First-principles data

- 4H-SiC: DFT-HSE06 calculated minimum vertical gap between the valence and conduction bands 4.37 eV [experiment: SiC (3C, F-43m): smallest direct gap = 5.8 eV (X5v-X1c critical point transition, assigned with band calculation, reflectivity)]
- TlNaSe in F-43m: r2SCAN+rVV10 calculated minimum vertical gap between the valence and conduction bands 1.43 eV
- SiSeS in Pna21: HSE06+D3 calculated minimum vertical gap between the valence and conduction bands 3.49 eV, ρ_calc 3.10 g cm⁻³, energy relative to the most stable decomposition products 19 meV per atom [experiment: SiSeS (phase not stated): density = 2.63 g/cm³ (orthorhombic, shock-synthesised)]
- MoCs2SiN4 in F-43m: DFT-HSE06 calculated minimum vertical gap between the valence and conduction bands 3.34 eV, ρ_calc 5.27 g cm⁻³
- Al4GeSiTe2 in P3m1: DFT-HSE06 calculated minimum vertical gap between the valence and conduction bands 0.59 eV
- SnCs2GeTe4 in P21/c: DFT-HSE06 calculated minimum vertical gap between the valence and conduction bands 1.63 eV
- β-VLi3O4: DFT-HSE06 calculated minimum vertical gap between the valence and conduction bands 5.81 eV [experiment: optical gap = 3.87 eV (single crystal, UV-visible transmission edge)]
- LuNdF6 in P321: DFT-HSE06 (remark: 4f levels left out) calculated minimum vertical gap between the valence and conduction bands 10.01 eV, calculated band-gap energy (incl. SOC) 9.66 eV